compound	space group	system	functional	remark	result	experiment
β-calcium tetraborate	-	zinc at the boron position (site 2 of 2), substitution level 1/16	r²SCAN+D3(BJ)	-	total spin magnetic moment of the cell 1 μ_B; maximum local spin moment 0.314 μ_B	-
Cu6BiSbTe8	Amm2, no. 38	-	BLYP	-	mean density of states in a window of roughly ±0.4 eV centred on EF 0.473 states/eV per atom	-
Na2FeGeS4	I-4, no. 82	-	r2SCAN	-	maximum local spin moment 3.404 μ_B	-
Sc4CS3	I4/mmm, no. 139	(100)-oriented surface, 7.6 Å slab	HISS	doubtful: it includes the strain energy of another functional's geometry	surface formation energy 0.65 J m⁻²	-
CaAg2GeS4	I222, no. 23	-	r2SCAN	-	hole effective mass mh* harmonically averaged over directions 0.411 m_e	-
Cs4TlBi3	Pmm2, no. 25	V_Bi (q = 0) center (site 2 of 3), 32 atoms per supercell	PBEsol	-	mean density of states in a window of roughly ±0.4 eV centred on EF 0.500 states/eV per atom	-
Pt3Ag3Te8	R-3m, no. 166	Pt_i (q = 0) center, 28 atoms per supercell	HSEsol	-	mean density of states in a window of roughly ±0.4 eV centred on EF 0.367 states/eV per atom	-
Y2CoNi4Ge3	P-4m2	As substituting for Ge (5-fold site), 1 in 9	r2SCAN	doubtful	total spin magnetic moment of the cell 7.97 μ_B	-
TiRh2Si	I4/mmm	(100) surface, 3.9 Å film	HSE12s+SOC	-	electron work function 4.04 eV	-
Ba2ScBiO2Te3	Cm, no. 8	-	vdW-DF2	doubtful: it includes the strain energy of another functional's geometry	formation energy referenced to the C2/m phases of Ba2Bi2O2Te3 and Ba2Sc2O2Te3 6.070 meV atom⁻¹	-
YMnNi4	F-43m, no. 216	Sr_Y center, 1 of 4 replaced	vdW-DF-cx	-	mean density of states in a window of roughly ±0.4 eV centred on EF 0.877 states/eV per atom; spin polarization near EF -35.56 %; total spin magnetic moment of the cell 22.52 μ_B; maximum local spin moment 3.857 μ_B	-
Pt2In3	P-3m1, no. 164	Bi_In center (6-fold site), 1 of 18 replaced	HSE06	doubtful: it includes the strain energy of another functional's geometry	substitution energy 1.51 eV	-
Cs2InBr5	I4mm, no. 107	-	PBEsol	-	elastic stiffness constant C33 14.13 GPa; elastic stiffness constant C44 3.62 GPa; maximum phonon frequency at Γ (simulation cell) 212.8 cm-1; ν_VRH 0.343; longitudinal acoustic velocity (polycrystalline average) 1.909 km/s; isotropic aggregate VS 0.933 km/s	-
Tl2ZrF6	P-3m1, no. 164	Cd_Tl center, 1 of 6 replaced	PBEsol	-	substitution energy 1.77 eV	-
Sc3CuAl2	-	(101) film, about 12 Å thick ({310} on the underlying cubic axes), with Mg for the outermost Al	HSEsol	-	theoretical E_gap 0.00 eV	-
ordered In0.4Ga0.6Sb	I-4m2, no. 119	-	HSE06	-	theoretical largest Eg near the Fermi energy 0.419 eV; theoretical energy gap between occupied and unoccupied states 0.419 eV	In0.4Ga0.6Sb (alloy, F-43m): band gap = 0.4 eV (polycrystal, 300 K, electrical and optical)
Nb5Te4	I4/m	(101) surface, 13.7 Å film	SOGGA	-	mean density of states in a window of roughly ±0.2 eV centred on EF 0.634 states/eV per atom	-
MnFe2B	I-4	-	HSE06	-	mean density of states in a window of roughly ±0.4 eV centred on EF 0.296 states/eV per atom; spin polarization near EF -27.56 %; maximum local spin moment 3.349 μ_B	-
BaTiNiAs2	I-4m2	(100) surface, 10.0 Å film	PBEsol	doubtful	electron work function 3.82 eV	-
Mg2ZnS2Se	Cmc2_1, no. 36	(110)-oriented surface, 12.0 Å slab	HISS	-	theoretical E_gap 4.44 eV	-
Mg2SSe	I-42d	(110) surface, 12.3 Å film	HSE06	-	average nearest-neighbor distance ⟨dNN⟩ 2.444 Å; height difference between the highest and lowest nuclei in the film 10.60 Å; minimum distance between any two atoms 2.356 Å	-
LaAg4Sn	F-43m, no. 216	V_Sn (q = 0) center, 24 atoms per supercell	AM05	-	mean density of states in a window of roughly ±0.4 eV centred on EF 0.264 states/eV per atom	-
PdSiS2Se	C2/m	As substituting for Se, 1 in 6	r²SCAN+rVV10	-	total spin magnetic moment of the cell 1 μ_B; maximum local spin moment 0.180 μ_B	-
trigermanium tetranitride	P31c, no. 159	Mn_Ge center (site 2 of 2), 1 of 12 replaced	HSE06	doubtful	theoretical largest Eg near the Fermi energy 1.620 eV	-
Co2Ni3	I4/mmm, no. 139	(110)-oriented surface, 6.9 Å slab	SevenNet-l3i5 (machine-learned potential)	-	surface formation energy 2.56 J m⁻²	-
CrPd6Sn	P4/mmm	neutral Cr-on-Sn antisite, 32-atom cell, from the pure elements	PET-OMat-S (machine-learned potential)	-	formation energy 1.72 eV	-
Cs2Mg2KTlTe4	Cm, no. 8	-	r2SCAN	-	incompressibility 13 GPa	-
scheelite-type lutetium vanadate	-	-	r²SCANh	-	theoretical E_gap 3.78 eV	LuVO4 (I41/amd): band gap = 3.76 eV (optical absorption)
Zr2I5Cl	Amm2	Te substituting for I (site 2 of 3), 20% Te	rVV10	doubtful	total spin magnetic moment of the cell 0.500 μ_B; maximum local spin moment 0.133 μ_B	-
ordered Sb2Se0.5Te2.5	Imm2, no. 44	(100)-oriented surface, 8.7 Å slab	HSE06	-	electron work function 4.16 eV	-
Rb2KAs	Cmcm, no. 63	-	SG4	-	mean density of states in a window of roughly ±0.4 eV centred on EF 0.819 states/eV per atom	-
LaIrAl6	P4/mmm, no. 123	Zn_Al center (9-fold site), 1 of 24 replaced	r2SCAN	-	mean density of states in a window of roughly ±0.4 eV centred on EF 0.316 states/eV per atom	-